Simulation summary

DFT (r2SCAN) gives Cu3Ta22S36 [Cm] an E_f of -1.13 eV atom⁻¹.
r2SCAN+rVV10 predicts that BiGeLa [Cmcm] has a cell volume per atom of 28.3 Å^3/atom.
the study of doping limits (r2SCAN+rVV10, against HSE06's band edges) predicts that ZnSnSbP [Cc] has an n-type doping limit (E_CBM − EF) of 0.27 eV and a p-type pinning level E_pin − E_VBM of -0.31 eV.
r2SCAN+rVV10 gives Cd2HgTe3 [Cc] a crystallographic density Dx of 6.46 g/cm3, a decomposition energy (negative if stable) of 4 meV/atom and an atomization energy per atom of 2.21 eV atom⁻¹.
HSE06+D3 predicts that Te3SeO8 [P-1] has a computed lowest direct bandgap of 4.06 eV, a computed SOC-corrected band gap of 3.93 eV, a crystallographic density Dx of 5.67 g/cm3 and a decomposition energy (negative if stable) of -3 meV/atom.
G0W0 with spin-orbit coupling predicts that lead oxymolybdate [C2/m] has a computed band-gap energy of 4.35 eV. As measured, it has a band gap of 4.25 eV (single crystal, optical absorption edge).
the study of doping limits (r2SCAN+rVV10, against HSE06's band edges) gives CuScSrTe3 [Cmcm] an n-type doping limit (E_CBM − EF) of 0.44 eV and a p-type pinning level E_pin − E_VBM of -0.42 eV.
DFT (r2SCAN) gives a single palladium impurity atom in Mo3N2 [R-3m] a solution energy of Pd of 0.84 eV, a palladium solution energy E_sol at saturation of 1.01 eV and a misfit volume of Pd of 0.2 Å³.
DFT (r2SCAN) gives Lu7O32VY8 [Cm] an E_f of -3.12 eV atom⁻¹.
DD-r2SCANH with spin-orbit coupling gives Al2B8Ba4Br3NaO18 [P42nm] a computed band-gap energy of 6.59 eV.
DFT (r2SCAN) gives scandium(II) oxide(021) [Pmmn] a surface energy per unit area of 1.33 J m-2.
r2SCAN+rVV10 gives Te4O9 [R-3] a sliding energy barrier of 18.37 meV/Å² and a sliding barrier ΔE_slide (larger value if there are two inequivalent gaps) of 18.37 meV/Å².